Simulation summary

HSE06 run on vanadium molybdenum titanium nitride V2MoTiN4 in P-6m2, no. 187 finished: theoretical energy band gap = 0.00 eV
HSE06 run on zirconium ruthenium platinum silicide Zr2RuPt3Si4 in P-4m2, no. 115, at 10 GPa finished: theoretical energy band gap = 0.00 eV
r2SCAN+rVV10 run on intermetallic Co3Zn4 in R-3m, no. 166 finished: theoretical energy band gap = 0.00 eV
QSGW run on rock-salt barium sulphide, +2.4% equibiaxial strain in (111) finished: theoretical energy band gap = 4.11 eV; vs experiment: unstrained BaS (Fm-3m): band gap 3.78 eV
B1WC run on ordered Ga0.5Al0.5Te in P-6m2, no. 187 finished: theoretical energy band gap = 1.29 eV
LDA run on VCu3 in Pm-3m finished: theoretical energy band gap = 0.00 eV
PBEsol run on Ge2 N1 Zr6 in P-31m, no. 162, +1% equibiaxial strain in (11-20) finished: theoretical energy band gap = 0.00 eV
HSE06 run on Ba3PbW2O6F8 in P1 finished: theoretical energy band gap = 4.87 eV
PBEsol run on intermetallic LiY2Cu2 in P4/mbm, no. 127, at 4 GPa finished: theoretical energy band gap = 0.00 eV
HSEsol run on C12H4P2Se2 in P-1, no. 2, at 2 GPa finished: theoretical energy band gap = 1.09 eV
r2SCAN run on CoMn2VO6 in P1, on the lattice of CoMn2NbO6 (remark: doubtful) finished: theoretical energy band gap = 0.00 eV
PBEsol run on intermetallic Co5Ag3 in P3m1, no. 156, ISPIN = 1 finished: theoretical energy band gap = 0.00 eV
LDA run on vanadium chromium germanide V3Cr3Ge2 in Pmm2, no. 25, +3% shear, axes [010] and [001] finished: theoretical energy band gap = 0.00 eV
r2SCAN run on iron digermanide in I4/mcm, no. 140, +3% shear, axes [110] and [001] finished: theoretical energy band gap = 0.00 eV; vs experiment: unstrained FeGe2 (I4/mcm): band gap 0 eV (metallic, no gap)
mBJ run on Ge2 Se1 Sn1 Te2 in Cm, no. 8 finished: theoretical energy band gap = 0.66 eV
SCAN+rVV10 run on Al1 Ga3 S1 Se3 in P3m1, no. 156, +1.5% equibiaxial strain in (0001) finished: theoretical energy band gap = 1.28 eV